| Compound | Symmetry | System | Method | Result | experiment |
|---|---|---|---|---|---|
| B2 Be1 O7 Si1 Sr1 | R3, No. 146 | - | HSE06 | calculated electronic band gap 5.20 eV | - |
| S1 Sc4 Se3 | P3̄m1, No. 164 | - | r2SCAN | compression modulus 94 GPa | - |
| C4 Hf1 Mo2 Ta1 | R3̄m, No. 166 | - | r2SCAN | shear modulus G 215 GPa; Young's modulus 528 GPa | - |
| gadolinium oxide | Pnma, No. 62 | - | r2SCAN | shear modulus G 35 GPa; Young's modulus 97 GPa | Gd2O3 (monoclinic, C2/m): shear modulus 58 GPa (polycrystal, 293 K, zero porosity, read from graph); Gd2O3 (phase not stated): Young's modulus 124 GPa (ceramic, containing about 2% Tb, sintered at 1500 C) |
| Ag3 Li1 Mg3 Pt1 | R3̄m, No. 166 | - | r2SCAN+rVV10 | density 7.54 g/cm^3; E_compound − E_competing phases 47 meV per atom; cohesive energy 3.16 eV per atom; total DOS at the Fermi energy 0.33 per eV per atom | - |
| B1 In1 O2 | P6̄m2, No. 187 | - | r2SCAN+rVV10 | ΔHf -1.88 eV per atom | - |
| LiCa3C20 | Pmmm | - | r2SCAN | density 2.52 g/cm^3; cohesive energy 6.70 eV per atom; total DOS at the Fermi energy 0.209 per eV per atom | - |
| Ba1 In2 P2 | P6₃/mmc, No. 194 | - | r2SCAN+rVV10 | net magnetic moment μ 0.00 Bohr magnetons per atom | - |
| Li6CaBiSb2 | Immm | no spin | r2SCAN | density 3.87 g/cm^3; cohesive energy 2.60 eV per atom; total DOS at the Fermi energy 0.31 per eV per atom | - |
| Be5Te4S | I-4m2 | - | r2SCAN+rVV10 | net magnetic moment μ 0.00 Bohr magnetons per atom | - |
| cobalt antimony sulfide | Pbca, No. 61 | - | Boltzmann equation in the hybrid HSE06 | κC/(κP + κC) at 300 K (phonon BTE, HSE06) 1.00 %; ratio of largest to smallest principal lattice thermal conductivity at 300 K from the phonon Boltzmann equation at the HSE06 level 1.32; min. principal κL (300 K, BTE, HSE06) 17.67 W/(m·K); average phonon linewidth-to-frequency ratio at 300 K from the Boltzmann transport equation with HSE06 0.30 %; orientation-averaged phonon thermal conductivity at 300 K calculated with the HSE06 hybrid functional 20.93 W/(m·K) | thermal conductivity 7.86 W/(m K) (polycrystal, 98% dense, 300 K, laser flash with DSC heat capacity) |
| chalcopyrite CdSiSb₂ | - | temperature: 600, bands: hse06, carriers: electrons, doping: 19 | strained cells' stresses (r2SCAN) | longitudinal modulus CL as entered in AMSET 86 GPa | - |
| Ga1 O8 Ta1 Zr2 | P1̄, No. 2 | - | r2SCAN | volume 10.9 Å³/atom | - |
| La6 Mg23 Si1 | Fm3̄m, No. 225 | (110)-oriented surface | r2SCAN | surface formation energy 0.92 J m⁻² | - |
| NaCoGeO4 | P21/m | - | r2SCAN | ΔHf -1.75 eV per atom | - |
| B6 La1 Nb2 | Immm, No. 71 | - | r2SCAN | density 6.30 g/cm^3; E_compound − E_competing phases 127 meV per atom; cohesive energy 6.57 eV per atom; total DOS at the Fermi energy 0.33 per eV per atom | - |